formula	symmetry	case	functional	remark	result	experimental value
Li₂ZnAl₂O₅	P2₁, monoclinic	-	r²SCAN	-	ε_inf 2.91; lowest optical phonon frequency at Γ 127 cm⁻¹; ω_max(Γ) with LO–TO splitting 908 cm⁻¹	-
platinum triiodide	C2/c, monoclinic	-	r2SCAN+rVV10	-	heat of formation -0.18 eV atom⁻¹	Pt2I6 (phase not stated): formation enthalpy -168 kJ/mol
Ba2HfS4	I4/mmm	-	a calculation of effective masses (r2SCAN on HSE06's structure, without spin-orbit coupling)	-	maximum eigenvalue of the hole effective-mass tensor 1.76 m_0; energy separation between the highest and second-highest valence bands at the VBM k-point 0.19 eV; minimum CB to CB+1 separation ΔE_min around the CBM 0.93 eV; smallest separation ΔE_min to the next band for near-edge hole states 0.12 eV; r2SCAN mean effective mass m* of the heavier carrier type 1.03 m_0	-
Au3Tl3As2	R-3m	-	r2SCAN+rVV10	-	volume 25.1 Å^3/atom	-
Be₃TiN₃	P-6m2, hexagonal	-	r2SCAN+rVV10	the magnetic order is undecided	magnetic moment 0.14 μ_B/atom	-
BaSrTiO₄	I4mm, tetragonal	-	HSE	-	theoretical bandgap energy 3.44 eV	-
RaAg₂	P6/mmm, hexagonal	-	PBEsol with the coupling to phonons	-	γ 2.99 mJ/(mol K²)	-
CsRh₂As₂	I4/mmm, tetragonal	-	phonons alone in PBEsol, at 300 K	-	electron mean free path λ (300 K) 12.4 nm	-
LiAlSnS₄	I-4, tetragonal	-	r²SCAN	-	heat of formation -1.02 eV atom⁻¹	-
vanadium(III) oxybromide	Pmmn, orthorhombic	-	r2SCAN+rVV10	-	calculated density 4.54 g/cm³; formation energy with respect to competing phases 16 meV/atom; atomisation energy per atom 5.09 eV atom⁻¹	density 4.53 g/cm³ (X-ray density)
Ti₂CBr₂	P-3m1, trigonal	-	r2SCAN+rVV10	-	minimum plasma frequency over polarization directions 0.25 eV; α_sol (flat surface) 60 %; −Re(ε)/Im(ε) at a wavelength of 633 nm 0.00; power reflection coefficient at 633 nm 30 %	-
Sr₂HgSn	Cmcm, orthorhombic	-	r2SCAN+rVV10	-	volume 31.4 Å^3/atom	-
diiron nitride	P-3m1, trigonal	-	r²SCAN	-	calculated density 6.80 g/cm³; formation energy with respect to competing phases 87 meV/atom; atomisation energy per atom 4.72 eV atom⁻¹; total density of states (TDOS) at E_F 0.32 per eV per atom	Fe2N (phase not stated): density 7.08 g/cm³ (X-ray density)
LaBe₂Al	R3m, rhombohedral	-	r²SCAN	-	volume 18.4 Å^3/atom	-
CsLi₂BAs₂	I4/mmm, tetragonal	-	HSE	-	theoretical bandgap energy 2.09 eV	-
Ta₃Ru₄Rh₂B₆	P1, triclinic	-	r²SCAN	-	volume 11.2 Å^3/atom	-
Zr₅Pb₃Sb	P6₃/mcm, hexagonal	-	PBEsol, Reuss's bound at 300 K	-	Reuss lower bound on the bulk modulus at room temperature from GGA-PBEsol 104 GPa	-
BaPtSi	P213	-	phonons alone in PBEsol, at 300 K	-	electron mean free path λ (300 K) 13.0 nm	-
epsilon-titanium monoxide	-	-	GGA-PBEsol	-	temperature coefficient of resistivity (TCR) due to electron-phonon scattering at room temperature 0.46 % per K	-
Tl4SnS3	I4/mcm	-	r2SCAN+rVV10	-	volume 25.8 Å^3/atom	Tl4SnS3 (P4/ncc): volume 27.26 Å³/atom (diffraction)
Li₃WO₃N	P6₃mc, hexagonal	-	r²SCAN	-	magnetic moment 0.00 μ_B/atom	-
TiBF	Cmcm, orthorhombic	-	r2SCAN+rVV10	-	width of the spectral range with hyperbolic behavior 0.46 eV; chroma 10; CIELAB lightness 71; CIELAB a* 4; b* (yellowness/blueness) 9; minimum plasma frequency over polarization directions 0.23 eV	-
Y₂Cu₂Cd	P4/mbm, tetragonal	-	r²SCAN	-	calculated density 6.60 g/cm³; formation energy with respect to competing phases 14 meV/atom; atomisation energy per atom 3.73 eV atom⁻¹; total density of states (TDOS) at E_F 0.87 per eV per atom	-
beta-mercuric iodate	-	-	r²SCAN	-	ε_inf 4.38	-
AlGeSe	R-3m, rhombohedral	-	HSE06+D3	-	theoretical bandgap energy 1.27 eV	-
LiSr₂Pd₂	Immm, orthorhombic	-	GGA-PBEsol	-	ρ_ph(300 K) along the most conductive axis 7.51 μΩ-cm; ρ_max/ρ_min over crystal directions 1.96; phonon-limited electrical resistivity at 77 K from the Ziman formula 2.22 μΩ-cm; temperature coefficient of resistivity (TCR) due to electron-phonon scattering at room temperature 0.351 % per K; Drude transport lifetime τ_tr at room temperature 24.1 fs; plasma frequency (PBEsol) 4.29 eV	-
DyCuIn₂Te₃	R3m, rhombohedral	-	r²SCAN	4f moments left out	magnetic moment 0.00 μ_B/atom	-
SrB4O7	Pmn21	-	DD-r2SCANH with spin-orbit coupling	-	energy by which the lowest direct gap exceeds the band gap with the DD-r2SCANH functional 0.36 eV	-
La₄O₄TeS	P4/mmm, tetragonal	temperature: 300	Boltzmann equation in PET-MAD, on a structure that the potential relaxed and DFT didn't	-	wave-like tunneling fraction of κ_L at room temperature from the Boltzmann transport equation with a machine learning potential 3 %; four-phonon scattering fraction for heat-carrying phonons at room temperature (BTE, MLIP) 11 %; κ-weighted median phonon MFP (MLIP, BTE, 300 K) 11.3 nm	-
LiCuBr₂	I-42d, tetragonal	-	r²SCAN	-	volume 23.7 Å^3/atom	-
hydrogen iodide	P4₂/n, tetragonal	-	r2SCAN+rVV10	-	calculated density 3.81 g/cm³; atomisation energy per atom 1.88 eV atom⁻¹	HI (phase not stated): density 3.58 g/cm³ (corrected to 0 K)
MnCl3	P31	-	r2SCAN+rVV10	-	calculated density 3.04 g/cm³; formation energy with respect to competing phases 46 meV/atom; atomisation energy per atom 3.22 eV atom⁻¹	-